1. Naples yellow [Ima2]: PBEsol mean atomic volume 14.1 Å³/atom; vs lab value: volume 13.93 Å³/atom (diffraction)
2. Zr₂TaNb₆Pb [P4/mmm]: r2SCAN mean atomic volume 19.5 Å³/atom
3. Ag₂B₄O₇ [I4₁cd]: HSE06 mean atomic volume 10.8 Å³/atom
4. AlHf₄N₃ [P6₃/mmc]: r2SCAN mean atomic volume 13.6 Å³/atom
5. Y16Cu2P8S7 [P-3m1]: r2SCAN mean atomic volume 21.8 Å³/atom
6. BaLa5In2 [P4/mmm]: r2SCAN mean atomic volume 34.4 Å³/atom
7. Li₃Mn₃Ge₂ [P4̄m2]: r2SCAN mean atomic volume 14.3 Å³/atom
8. Rb6K6WO6 [R-3]: r2SCAN mean atomic volume 41.1 Å³/atom
9. MgCdIn₂ [F4̄3m]: r²SCAN+rVV10 mean atomic volume 23.6 Å³/atom
10. GeAs₄ [R3̄m]: r²SCAN+rVV10 mean atomic volume 19.4 Å³/atom
11. Sc3Ti4Ge2N10 [R-3m]: r2SCAN mean atomic volume 10.7 Å³/atom
12. yttrium oxytelluride [I4/mmm]: r2SCAN mean atomic volume 19.2 Å³/atom